Formula & Space group & Case & Method & Remark & Result & experiment \\
\hline
Ca2Ag3Au3Ga4 & Imm2 & - & vdW-DF3-opt2 & - & formation energy per atom -0.37 eV atom⁻¹ & - \\
AlMnNi & #129 & - & r2SCAN & - & lowest q = 0 optical phonon frequency ν_opt (minus sign if imaginary) 156.1 cm^-1 & - \\
Ta3Rh5 & Cmmm & - & r2SCAN & - & average DOS within approximately ±0.4 eV of the Fermi level 0.706 states/eV per atom & - \\
AgS2Y & #156 & - & PET-OMAD-S (machine-learned potential) & - & elastic stiffness constant C44 13.40 GPa; Voigt-Reuss-Hill Poisson ratio ν_VRH 0.360; longitudinal acoustic velocity (polycrystalline average) 4.487 km s⁻¹; vt (polycrystal) 2.096 km s⁻¹; elastic Debye temperature θD 249.7 K & - \\
BaGaSi & P4/nmm & - & PBEsol & - & average DOS within approximately ±0.4 eV of the Fermi level 0.496 states/eV per atom; maximum zone-centre phonon frequency ω_max of the modelled cell 268.3 cm^-1 & - \\
AuPt3 & #65 & - & EAM (force field) & - & V/N 15.5 Å³ per atom & - \\
AgB2LiS4 & #82 & - & rMS-RPBEl & - & formation energy per atom -0.47 eV atom⁻¹ & - \\
ZrGeO4 & I41/a & +1.6% biaxial strain in the (100) plane & PET-OMAD-S (machine-learned potential) & - & lowest q = 0 optical phonon frequency ν_opt (minus sign if imaginary) 155.8 cm^-1 & - \\
AlMnSn & #62 & biaxially strained by +0.8% in the (001) plane & HSE06 & - & calculated Eg^dir 1.897 eV; elastic strain energy 1.152 meV per atom; average in-plane stress (σxx + σyy)/2 (tensile > 0) 1.480 GPa & - \\
Se2S & C2 & -0.5% biaxial strain in the (010) plane & HSE06+D3 & without LO-TO splitting & highest-frequency Γ mode without LO–TO splitting 374 cm^-1 & - \\
wurtzite boron arsenide & #186 & - & DD-r²SCANH & - & calculated energy gap 1.84 eV & BAs (cubic (zinc blende), F-43m): band gap 1.82 eV (single crystal, 300 K, UV-visible absorption) \\
As2Ca2Sr & #164 & biaxially strained by -2.4% in the (0001) plane & mBEEF & - & calculated Eg^dir 2.373 eV & - \\
Ca3OSi & #74 & - & r2SCAN & - & V/N 20.9 Å³ per atom & Ca3OSi (Pnma): volume 20.98 Å³/atom (diffraction) \\
HfZr3Se6Te2 & P3m1 & -1.5% biaxial strain in the (0001) plane & mBEEF & - & average DOS within approximately ±0.4 eV of the Fermi level 0.200 states/eV per atom & - \\
Y2MoNbSi2 & P-4m2 & - & HSE06 & - & spin polarisation near the Fermi level -30.86 %; highest spin magnetic moment among all atomic sites 0.282 μB & - \\
AlCo2Ga2Ir & #107 & - & PBEsol & - & average DOS within approximately ±0.4 eV of the Fermi level 0.439 states/eV per atom; spin polarisation near the Fermi level 10.61 %; G_VRH 98.32 GPa; VRH-averaged elastic modulus E 255.5 GPa; maximum zone-centre phonon frequency ω_max of the modelled cell 356.4 cm^-1; highest spin magnetic moment among all atomic sites 0.264 μB & - \\
NaO2Tb & #141 & biaxially strained by -0.5% in the (001) plane & PBEsol & - & calculated energy gap 0.19 eV & - \\
KNaRbIrH6 & F-43m & - & PBEsol & without LO-TO splitting & highest-frequency Γ mode without LO–TO splitting 2188 cm^-1 & - \\
disilicon dinitride oxide & #36 & +1.6% biaxial (100) strain at constant perpendicular cell length & PBEsol & - & calculated Eg^dir 4.706 eV & - \\
Al4PAs2Sb & R3m & - & LDA & - & V/N 23.4 Å³ per atom & - \\
Heusler Co2MnSb & Fm-3m & at 6 GPa & PBEsol & without LO-TO splitting & highest-frequency Γ mode without LO–TO splitting 255 cm^-1 & - \\
CaAl2SnO6 & R3 & - & r2SCAN & - & V/N 10.3 Å³ per atom & - \\
LiScTe2 & #156 & - & r2SCAN & - & formation energy per atom -1.37 eV atom⁻¹ & - \\
HS2Ta & #160 & - & LDA & - & bulk modulus B 61 GPa & - \\